First-principles data

Crystal & Symmetry & Case & Method & Remark & Result & measured \\
\hline
rock-salt PbTe & Fm-3m & - & MS2 & - & elastic stiffness c33 125 GPa; elastic stiffness c44 14.8 GPa; elastic stiffness c66 14.8 GPa & C44 13.43 GPa (altaite, 298 K) \\
CsCl-type TiCo & - & - & revPBE & - & bulk modulus B$_0$ 157 GPa & bulk modulus 154 GPa \\
silicon tetraiodide & Pa$\bar{3}$ & - & MS2 & - & E$_f$ -0.3 eV per atom & formation enthalpy -0.3928 eV/atom (298 K) \\
o-Fe$_7$C$_3$ & Pnma & - & r2SCAN+D3 & - & G$_{iso}$ 95.4 GPa; isotropic Young's modulus 255 GPa; Poisson's ratio (polycrystalline average) 0.335; elastic stiffness c11 377 GPa; elastic stiffness c12 181 GPa; elastic stiffness c13 184 GPa & - \\
benitoite (BaTiSi$_3$O$_9$) & - & - & HSE06+D3 & - & elastic stiffness c33 233 GPa; elastic stiffness c44 60.2 GPa; elastic stiffness c66 65.2 GPa & - \\
cotunnite-type thorium disulfide & - & - & HSEsol & - & cell volume per atom 22 Å³ per atom & volume 22.25 Å³/atom (diffraction) \\
P2 S8 Zn3 & P$\bar{4}$n2 & - & HSE06+D3 & - & E$_f$ -0.6 eV per atom & - \\
N3 P1 Zn2 & Cmc2$_1$ & - & revPBE & - & cell volume per atom 11 Å³ per atom & - \\
indium(I) iodide & Cmcm & - & vdW-DF-cx & - & lattice parameter a 4.740 Å; lattice constant b 12.559 Å; c lattice constant 4.735 Å & a = 4.763, b = 12.781, c = 4.909 Å (diffraction, on the paper's own axes) \\
La2O2Te & I4/mmm & on the r2SCAN structure & HSE06 & - & theoretical energy band gap 2.8 eV & - \\
iron disilicide & Cmce & - & rev-vdW-DF2 & - & E$_f$ -0.4 eV per atom & formation enthalpy -19.4 kcal/mol (β-lebeauite, 298 K) \\
strontium hydroxide & Pnma & - & RPBE & it relaxed far from the starting structure & E$_f$ -1.7 eV per atom & formation enthalpy -968.9 kJ/mol (298 K) \\
bismuth copper oxyselenide & P4/nmm & - & B3LYP & - & lattice parameter a 3.973 Å; c lattice constant 9.286 Å & a = 3.921, c = 8.913 Å (298 K) \\
B2 TmZn & - & - & revPBE & - & elastic stiffness c33 91.7 GPa; elastic stiffness c44 46.3 GPa; elastic stiffness c66 46.3 GPa & C44 52.2 GPa (300 K) \\
Y211 & Pnma & - & revPBE+D3 & - & lattice parameter a 12.154 Å; lattice constant b 5.662 Å; c lattice constant 7.151 Å & a = 12.181, b = 5.658, c = 7.132 Å (diffraction, on the paper's own axes) \\
CoP & Pnma & - & r2SCAN+rVV10 & - & G$_{iso}$ 121 GPa; isotropic Young's modulus 303 GPa; Poisson's ratio (polycrystalline average) 0.254; elastic stiffness c11 391 GPa; elastic stiffness c12 131 GPa; elastic stiffness c13 118 GPa & - \\
indium antimonide-I & - & - & PET-MAD, harmonic, on a structure that the potential relaxed and DFT didn't & without LO-TO splitting & top zone-centre optical mode 175 cm⁻¹ & highest zone-centre phonon 179.6 cm⁻¹ (zincblende, 300 K, polarized micro-Raman) \\
Bi1 Cd1 Cl1 O2 & P2$_1$/m & - & optB88-vdW & - & lattice parameter a 6.140 Å; lattice constant b 4.206 Å; c lattice constant 7.610 Å; β angle 100.57 ° & a = 7.588, b = 4.14, c = 6.059 Å (293 K, powder X-ray diffraction, on the paper's own axes) \\
bismuth selenoiodide & Pnma & - & revPBE & it relaxed far from the starting structure & cell volume per atom 57 Å³ per atom & volume 32.34 Å³/atom (293 K, diffraction) \\
sulvanite Cu3VS4 & P-43m & - & PBEsol & - & highest Γ-point phonon frequency including LO-TO splitting 457 cm⁻¹ & - \\
δ-MoN & P63mc & - & OFR2 & - & spin magnetic moment μ$_S$ on the molybdenum atom 0.00 μB & - \\
B2 MgAg & Pm$\bar{3}$m & - & PBE+D3 & - & elastic stiffness c33 94.1 GPa; elastic stiffness c44 59.0 GPa; elastic stiffness c66 59.0 GPa & C44 47.55 GPa (beta', single crystal, 300 K) \\
cesium manganese bromide & P6$_3$/mmc & - & rev-vdW-DF2 & - & elastic stiffness c33 41.8 GPa; elastic stiffness c44 4.5 GPa; elastic stiffness c66 10.4 GPa & C33 39.3 GPa (single crystal, 298 K, ultrasonic phase comparison), C44 2.9 GPa (single crystal, 298 K, ultrasonic phase comparison) \\
O21 Pb4 Se6 V2 & Fdd2 & - & revTPSS & - & lattice parameter a 12.265 Å; lattice constant b 25.292 Å; c lattice constant 13.228 Å & a = 12.215, b = 25.029, c = 13.015 Å (296 K, diffraction, on the paper's own axes) \\
NaAl11O17 & P63/mmc & - & rVV10 & - & E$_f$ -3.1 eV per atom & - \\
tetragonal rutile tin dioxide & - & - & LDA & - & ε$_{inf}$ 4.54 & electronic permittivity 4 (rutile, directional average) \\
Co2TiSi & Fm-3m & - & r²SCAN & - & spin magnetic moment μ$_S$ on the cobalt atom 1.17 μB; spin magnetic moment μ$_S$ on the titanium atom 0.13 μB & - \\
spinel silver molybdate & - & - & r2SCAN+D4 & - & static relative permittivity 10 & static permittivity 8.08 (ceramic, microwave, sintered at 450 C) \\
Cs2 Hg1 S8 Sn3 & P2$_1$2$_1$2$_1$ & - & HSE06, corrected for spin-orbit coupling & - & theoretical energy band gap 2.9 eV & band gap 2.72 eV (orthorhombic) \\
chalcopyrite TlCuSe$_2$ & - & - & r²SCAN & - & lattice parameter a 5.891 Å; c lattice constant 11.845 Å & a = 5.832, c = 11.63 Å (chalcopyrite) \\
Ba2 O15 P5 Rb1 & Pc & - & r²SCAN & - & E$_f$ -2.6 eV per atom & - \\
orthorhombic gadolinium manganite & - & - & LAK & - & lattice parameter a 5.915 Å; lattice constant b 7.506 Å; c lattice constant 5.394 Å & a = 5.318, b = 5.866, c = 7.431 Å (orthorhombic distorted perovskite (Pbnm), single crystal, Pbnm setting, on the paper's own axes) \\